Computed values

Au4CuAg4 (I-42m)
functional: PBEsol
mass density: 13.65 g/cm3
mean nearest-neighbour distance: 2.546 Å
lattice parameter a: 5.073 Å
length of lattice vector c: 12.13 Å
avg. NN distance at the Ag site (7 neighbors): 2.818 Å

Co5Ti6 (Immm), at the lattice parameters of Co5Al6
functional: PET-OMat-S (machine-learned potential)
bulk modulus: 227 GPa

strontium pyrotantalate (Sr2Ta2O7) (C2/m)
functional: HSE06
theoretical E_gap: 6.09 eV
lab value: Sr2Ta2O7 (Cmcm): band gap 4.6 eV (powder)

Ag4Ge (P4/nbm)
functional: PBEsol+SOC
formation enthalpy: 0.13 eV atom⁻¹

MgZnAg4Si2S8 (Amm2)
functional: SOGGA11
me*: 0.24 m₀

AuS2Cl (C222_1), under uniaxial strain of -0.5% in the [100] direction
functional: HSE06+D3
remark: doubtful: the k-points may have missed a band edge, or a crossing of bands
theoretical E_gap: 1.74 eV

vanadium digermanide (VGe2) (I4/mmm)
functional: HSE06
cell volume per atom: 14.3 Å³/atom

Sn2HgC3N6 (C2/m)
functional: PBEsol
me*: 0.55 m₀

HfTa3Si2C6 (P3m1)
functional: HSEsol
density of states within about 0.4 eV of the Fermi energy: 0.184 states/eV per atom

TaAu (P4/mmm)
functional: HSE06
theoretical E_gap: 0.00 eV

Hg2BeTe3 (P-3m1)
functional: PBEsol+D3(BJ)
theoretical E_gap: 0.00 eV

NdPd2Sn2 (I4/mmm)
functional: HLE17
remark: doubtful: the run may have ended in a false, metastable or unconverged electronic or spin state
density of states within about 0.2 eV of the Fermi energy: 1.498 states/eV per atom
spin polarization P close to the Fermi level: 57.65 %
largest single-site spin moment (m_max): 3.423 Bohr magnetons

MnAu7 (I4/mmm)
functional: r²SCAN
magnetic moment: 0.00 μB/atom

Pd5ZnBi (P4/mmm)
functional: PET-MAD-S 1.6 (machine-learned potential)
remark: without LO-TO splitting
highest optical phonon frequency at Γ: 211 cm^-1

LaMnAl6 (P4/mmm)
functional: HSE06
remark: doubtful; without LO-TO splitting
highest optical phonon frequency at Γ: 402 cm^-1

Pd2As (Cmc2_1), under biaxial strain of -3.6% in the (001) plane
functional: PBEsol
density of states within about 0.4 eV of the Fermi energy: 0.368 states/eV per atom
strain energy: 22.17 meV atom⁻¹
avg. in-plane stress (+ = tension): -6.540 GPa

CaCu2As2 (P4/nmm)
functional: r²SCAN
remark: doubtful
589 nm extinction coefficient: 1.276

SrPtAs2 (Cmcm)
functional: AM05
remark: doubtful: it includes the strain energy of another functional's geometry
formation enthalpy: -0.82 eV atom⁻¹

1T'-tantalum ditelluride (C2/m), under biaxial strain of +3% in the (100) plane
functional: rev-vdW-DF2
cell volume per atom: 27.2 Å³/atom
lab value: unstrained TaTe2 (C2/m): volume 26.32 Å³/atom (diffraction)

NiZnAs (P4/nmm)
functional: PBEsol
density of states within about 0.2 eV of the Fermi energy: 0.439 states/eV per atom
energy per atom referenced to the F-43m structure: -1.85 meV atom⁻¹

Cr3Te2Se2 (C2/m)
functional: r²SCAN
longitudinal wave velocity of the polycrystalline aggregate: 3.965 km/s
vt (polycrystal): 2.213 km/s
Debye temperature (elastic): 258.5 K

La2CrAlO6 (P4/mmm), at the lattice parameters of Ac2CrAlO6
functional: HSE06
magnetic moment: 0.30 μB/atom

Ta3TiC4 (Pm-3m)
functional: r²SCAN
formation enthalpy: -0.85 eV atom⁻¹

selenium dioxide (SeO2) (P1)
functional: r²SCAN+D3(BJ)
theoretical E_gap: 3.93 eV

C6H2Ga2Cl2O4 (P-1)
functional: HSE06+D3
cell volume per atom: 13.4 Å³/atom

Fe2AlSe2 (I4/mmm)
functional: PBEsol
formation enthalpy: -0.04 eV atom⁻¹

C12H16NiO2Se8 (P-1)
functional: HISS
remark: doubtful
harmonic average of the effective mass of holes over crystal directions: 1.625 m₀

Fe2PtNi5 (Cmmm)
functional: r²SCAN
magnetic moment: 1.30 μB/atom

magnesium nitride (Mg3N2) (P-3m1)
functional: r²SCAN
median energy of optical excitations: 7.241 eV

LuSbO4 (I4_1/amd)
functional: PBEsol
bulk modulus: 138 GPa

Mg2Ge5ZnO8 (P4mm), pressure: 2 GPa
functional: rev-vdW-DF2
cell volume per atom: 13.4 Å³/atom

ZrSiS4 (I41/amd), at 2 GPa
functional: PBEsol0
theoretical E_gap: 3.18 eV